PET-OMat-S (machine-learned potential) run on L12 MnPd3 (Pm-3m) finished: cell volume per atom = 15.1 Å³/atom; vs lab value: MnPd3 (I4/mmm): volume 14.83 Å³/atom (diffraction)
GGA-PBEsol run on TaVSi2Sb2 (P4mm) finished: cell volume per atom = 16.9 Å³/atom
r²SCAN run on Mg4S2SeTe (#121) finished: cell volume per atom = 26.0 Å³/atom
GGA-PBEsol run on Li2LaAlO4 (#121) finished: calculated lowest direct bandgap = 4.826 eV
SCAN run on Sc3RuAg2 (P4/mmm) finished: density of states N(E) averaged over approximately EF ± 0.2 eV = 0.589 states/eV per atom
HSE run on K2ThPbSeS3 (#6) finished: calculated band gap = 2.52 eV
GGA-PBEsol run on Ta4WCr (#123) finished: lowest zone-center optical phonon frequency (negative if imaginary) = 42.64 cm^-1
GGA-PBEsol run on CdTl2SiSe4 (#121) finished: lowest zone-center optical phonon frequency (negative if imaginary) = 25.70 cm^-1
HISS run on ScAuAg (P4/mmm) finished: calculated band gap = 0.00 eV
LDA run on TiS (P63/mmc), -0.8% biaxial strain in the (10-10) plane finished: mean Fermi speed = 2.890 10⁵ m/s, E(ε) − E(0) = 1.665 meV/atom, average of the two in-plane principal stresses (tension taken as positive) = -2.487 GPa
GGA-PBEsol run on Ba2Bi2O5 (#123) finished: E_f = -1.90 eV per atom
r2SCAN+D3(BJ)-ATM run on KIrS2 (R3m) finished: mean high-frequency relative permittivity = 7.729, mean long-wavelength refractive index = 2.780
HSE run on orthorhombic GeS finished: calculated lowest direct bandgap = 1.750 eV; vs lab value: smallest direct gap 1.6 eV (single crystal, room-temperature absorption)
PET-OMAD-S (machine-learned potential) run on SrCaHf2N4 (#99) finished: E_f = -1.53 eV per atom
GGA-PBEsol run on Li7O2Cl3 (I4/mmm), at 1.5 GPa finished: low-frequency dielectric constant = 14.8
CHGNet 0.3.0+D3(BJ) (machine-learned potential) run on CdI2-type SnSe2 (remark: doubtful: it relaxed to a cell whose proportions differ from the given one's by over 8%; without LO-TO splitting) finished: top zone-centre optical mode = 171 cm^-1
r²SCAN run on CsLaSTe (#160) finished: low-frequency dielectric constant = 12.4
r²SCAN run on CsPbCO3F (#187) finished: cell volume per atom = 18.1 Å³/atom; vs lab value: volume 18.35 Å³/atom (293 K, diffraction)
BLYP run on FeNi2Te4 (#12) finished: density of states N(E) averaged over approximately EF ± 0.2 eV = 0.837 states/eV per atom
r²SCAN run on GaAl2Ge (#160) finished: ρλ perpendicular to the c-axis = 12.81 10⁻¹⁶ Ω m², ρλ along the c-axis = 14.66 10⁻¹⁶ Ω m²
HSE run on SnGe (#156), at 1.5 gigapascals finished: calculated band gap = 0.00 eV
GGA-PBEsol run on K2CaCd2Te4 (#12) finished: cell volume per atom = 33.6 Å³/atom
GGA-PBEsol run on TaTiSi2C4 (P3m1) finished: E_f = -0.07 eV per atom
r²SCAN run on Ag2CdGeS2Te2 (#5) finished: E_f = -0.32 eV per atom